Computed values

B2SeS (P-3m1) was studied in r2SCAN+D4, where its density equals 3.66 g/cm³ and its energy above competing phases equals 46 meV/atom. Within r2SCAN+rVV10, γ-ZrH is found to have a formation energy of -0.50 eV per atom. Within r²SCAN, SrYAsS (P4/mmm, tetragonal) is found to have a volume of 26.0 Å³ per atom. Within VASP (PBEsol), 10^19.62 cm⁻³ Be-doped GaSb from growth at 400 °C and anion share 0.45 is found to have a log10 of the holes per cm³ of 19.62, a log10 of the compensating charge per cm³ of 12.3 and a supersaturation of -0.158 eV. HgAl2O(BO3)2 (R32) was studied in r2SCAN+rVV10, where its hole mass in the heaviest direction equals 9.72 mₑ, its holes' distance to the next band at their edge equals 0.00 eV, its electrons' least distance to the next band, among the states near their edge equals 3.44 eV and its holes' least distance to the next band, among the states near their edge equals 0.00 eV. HfCuSi2 (P4/nmm) was studied in r²SCAN, where its mean surface energy of the equilibrium shape equals 1.75 J/m², its share of the equilibrium shape on its main form of face equals 39 %, its flatness of the equilibrium shape equals 1, its elongation of the equilibrium shape equals 1.07, its sphericity of the equilibrium shape equals 0.95 and its formation energy of a 5 nm particle equals -0.268 eV per atom. the pyrite-type RhTe2 (100) surface was studied in learned potential, on a structure that it relaxed and DFT didn't, where its adsorption energy of C by a learned potential, which relaxed the structure equals 4.56 eV, its adsorption energy of CH3 by a learned potential, which relaxed the structure equals 0.60 eV and its adsorption energy of C less that of CH3 by a learned potential, which relaxed the structure equals 3.96 eV. Within HSE (33% exact exchange) defect energies in mass action, 10^18.2 cm⁻³ Cd-doped GaAs from growth at 800 °C and anion share 0.3 (remark: an upper limit) is found to have a log10 of the compensating charge per cm³ of 12. SiC: 4H-SiC with 1 N and 1 H added, structure 61be7c was studied in our DFT code (PBEsol), where its energy from the start equals -1.14 eV. RbTaO3 (Pm-3m, cubic) was studied in r²SCAN, where its density equals 7.96 g/cm³, its energy above competing phases equals 24 meV/atom and its cohesive energy equals 6.28 eV/atom. Within HSE (25% exact exchange in Si, 33% in Ge) defect energies with mass action, silicon containing 10^19.65 Ga atoms/cm³ and 10^16 P atoms/cm³, heat-treated at 600 °C following growth in a 10^−4 bar hydrogen ambient at 1200 °C is found to have a log10 of the holes per cm³ of 19.65, a log10 of the solubility per cm³ of 20.06 and a supersaturation of -0.226 eV. Within r2SCAN+rVV10, BaS2 (C2/c, monoclinic) is found to have a volume of 29.2 Å³ per atom. In the lab, it shows a volume of 29.04 Å³/atom (diffraction). Within r²SCAN, Rh2BeSi (P2_1, monoclinic) is found to have a density of 8.39 g/cm³, an energy above competing phases of 150 meV/atom, a cohesive energy of 5.55 eV/atom and a states at Fermi level of 0.22 per eV per atom. Within r2SCAN, with faces that a learned potential relaxed and DFT didn't, ScNbO4 (I4_1md, tetragonal) is found to have a formation energy of a 5 nm particle, from slabs that a learned potential relaxed and DFT didn't of -3.201 eV per atom. Within HSE, Na4Li2SnO5 (I4mm, tetragonal) is found to have a theoretical band gap of 4.08 eV. Mg2I3 (P-31m) was studied in r2SCAN+rVV10, where its theoretical least direct gap equals 1.01 eV.